Task: estimate the HSE06 result for Ag2MgSnTe4 (I-42m).
Answer: calculated Eg 0.82 eV

Q: What does HSE06 give for Ba7Sr8TaO4(O2)14 (P1)?
A: The calculated Eg is 1.46 eV.

Q: What does HSE06 give for Gd2SiO5 (gadolinium oxyorthosilicate) (P2_1/c)?
A: The calculated Eg is 6.52 eV.
In the lab, it shows a band gap of 5.95 eV (monoclinic, single crystal).

Q: What does r²SCAN give for Sc3AlN (Pm-3m)?
A: The calculated Eg is 0.00 eV.

Task: estimate the HSE06 result for YBiV2O8 (I-4m2).
Answer: calculated Eg 4.06 eV
Experimentally, Bi0.5Y0.5VO4 (alloy, I41/amd) has a band gap of 2.7 eV (diffuse reflectance onset).

Task: estimate the HSE06 result for TmSc(BO3)2 (R-3) (remark: 4f levels left out).
Answer: calculated Eg 6.62 eV

Task: estimate the HSE06 result for Rb8Ta6O19 (I4/m).
Answer: calculated Eg 5.02 eV

Q: What does DD-RSH-CAM with spin-orbit coupling give for Na2AgSc3Se6 (P-31m)?
A: The calculated Eg is 2.20 eV.